{"formula": "thallous selenite (Tl₂SeO₃)", "sg": "#8", "xc": "HSE06", "calculated band gap [eV]": 3.78}
{"formula": "TiYCl₇", "sg": "#146", "xc": "r2SCAN+D4", "density [g/cm³]": 2.58, "energy above competing phases [meV/atom]": 95}
{"formula": "Mg₃SeO₆", "sg": "#148", "xc": "r2SCAN", "density [g/cm³]": 4.04, "energy above competing phases [meV/atom]": 14, "cohesive energy [eV/atom]": 4.59}
{"formula": "zirconium(IV) oxide (ZrO₂)", "sg": "#84", "xc": "PBE", "net moment [μB/atom]": 0.00}
{"formula": "Cs7Fe2Cl11", "sg": "C2/m", "xc": "r2SCAN+U+rVV10", "volume [Å³/atom]": 31.5}
{"formula": "wurtzite aluminium nitride", "sg": "#186", "xc": "G0W0 from r2SCAN", "least direct gap by G0W0 from r2SCAN [eV]": 6.36, "excess of the least direct gap over the band gap by G0W0 from r2SCAN [eV]": 0.00, "experiment": "band gap = 6.28 eV (hexagonal, 0 K)"}
{"formula": "ordered Sr₀.₅Ca₀.₅MnO₃", "sg": "#26", "xc": "r2SCAN+U", "energy of formation [eV/atom]": -2.51}
{"formula": "AlLa", "sg": "#221", "xc": "PBE", "volume [Å³/atom]": 27.5}
{"formula": "CrTl₂NaF₆", "sg": "#225", "xc": "r2SCAN", "volume [Å³/atom]": 14.9}
{"formula": "indium monophosphide (InP)", "sg": "#136", "xc": "r2SCAN+rVV10", "net moment [μB/atom]": 0.00}
{"formula": "double perovskite NbInCa₂O₆", "xc": "PBE", "volume [Å³/atom]": 12.8, "experiment": "volume = 12.52 Å³/atom (diffraction)"}
{"formula": "Rb2HfSe3", "sg": "Cmc21", "xc": "PBE", "net moment [μB/atom]": 0.00}